LDA gives ordered Rb<sub>0.5</sub>K<sub>0.5</sub>ScS<sub>2</sub> [P-6m2, no. 187] a volume per atom of 22.1 Å³/atom.
TM predicts that Al<sub>2</sub>Ti<sub>2</sub>O<sub>7</sub> [C2/c, no. 15] (at 12 GPa) has a volume per atom of 10.2 Å³/atom.
PET-MAD-S 1.6 (machine-learned potential) gives Al<sub>3</sub>Y<sub>3</sub>AgCuZn [P-6, no. 174] a volume per atom of 20.3 Å³/atom.
HSE06 predicts that hexagonal trinickel nitride (+1% uniaxial strain along [1-100]) has a volume per atom of 9.6 Å³/atom.
GGA-PBEsol predicts that Bi2Te3 [R-3c] has a volume per atom of 37.3 Å³/atom. Measurements on Bi2Te3 (R-3m) find a volume of 33.95 Å³/atom (diffraction).
r²SCAN predicts that HfZrTa<sub>2</sub>NbC<sub>5</sub> [Imm2, no. 44] (+1.5% biaxial strain in the (001) plane) has a volume per atom of 12.0 Å³/atom.
PET-OMat-S (machine-learned potential) gives hexagonal CaCo3CuB [P6/mmm] ((0001) in-plane biaxial strain of -1.5%) a volume per atom of 12.5 Å³/atom.
GGA-PBEsol predicts that BAl<sub>6</sub>As<sub>6</sub>Sb [R3m, no. 160] has a volume per atom of 22.5 Å³/atom.
SevenNet-0 (machine-learned potential) gives powellite (calcium molybdenum oxide) (-2% biaxial strain in the (001) plane) a volume per atom of 13.2 Å³/atom. Experimentally, unstrained CaMoO4 (I41/a) has a volume of 12.98 Å³/atom (diffraction).
GGA-PBEsol predicts that Ti<sub>6</sub>CuRhPt<sub>4</sub> [Cmmm, no. 65] (remark: doubtful: it relaxed to a cell whose proportions differ from the given one's by over 8%) has a volume per atom of 14.7 Å³/atom.
PET-OMat-S (machine-learned potential) predicts that InGeBi [Cm, no. 8] has a volume per atom of 27.7 Å³/atom.
HSE06+D3 gives Ga5Al3Se5S3 [P3m1] (+1.5% uniaxial strain along [1-100]) a volume per atom of 24.2 Å³/atom.
PET-MAD-S 1.6+D3(BJ) (machine-learned potential) predicts that IAtCl<sub>2</sub> [P-1, no. 2] (at 1.5 GPa) has a volume per atom of 31.3 Å³/atom.
HSE06 gives Sc<sub>2</sub>Rh<sub>4</sub>ZnIn [R-3m, no. 166] a volume per atom of 15.6 Å³/atom.
PET-OMAD-S (machine-learned potential) predicts that epsilon-Cu<sub>3</sub>Sn [Pmmn, no. 59] has a volume per atom of 13.8 Å³/atom. Experiment gives it a volume of 14.05 Å³/atom (diffraction).
MACE-MPA-0 (machine-learned potential) gives orthorhombic dibismuth triselenide (+0.75% biaxial strain in the (001) plane) a volume per atom of 30.3 Å³/atom. In the lab, unstrained Bi2Se3 (Pnma) shows a volume of 28.11 Å³/atom (diffraction).
EAM (force field) predicts that W<sub>6</sub>Cu<sub>7</sub> [R-3m, no. 166] has a volume per atom of 13.8 Å³/atom.
GGA-PBEsol predicts that β-gallium sesquiselenide [Cc, no. 9] has a volume per atom of 24.5 Å³/atom. In the lab, Ga2Se3 (Cc) shows a volume of 24.56 Å³/atom (diffraction).
LDA predicts that C<sub>4</sub>H<sub>4</sub>GaI<sub>3</sub>N<sub>2</sub> [P-1, no. 2] (at 6 GPa) has a volume per atom of 14.2 Å³/atom. Measurements on C4H4GaI3N2 (P-1) at ambient pressure find a volume of 19.56 Å³/atom (123 K, diffraction).
PET-OMat-S (machine-learned potential) predicts that Sc<sub>4</sub>As<sub>2</sub>SbSe [P2/m, no. 10] (+1.2% biaxial strain in the (001) plane) has a volume per atom of 22.2 Å³/atom.
PET-OMat-S (machine-learned potential) predicts that Ti<sub>2</sub>MnAu<sub>2</sub>CoAl<sub>2</sub> [P-4m2, no. 115] has a volume per atom of 14.6 Å³/atom.
PET-OMat-S+D3(BJ) (machine-learned potential) predicts that Zr2Sn2S5Se3 [P3m1] has a volume per atom of 23.4 Å³/atom.
r²SCAN+D3(BJ) gives phenanthrene (C<sub>14</sub>H<sub>10</sub>) (at 3 GPa) a volume per atom of 8.1 Å³/atom. When C14H10 (P21) at ambient pressure is measured, the volume is 10.09 Å³/atom (diffraction).
PET-OMat-S (machine-learned potential) gives Sb4AlP5 [I-4m2] a volume per atom of 26.9 Å³/atom.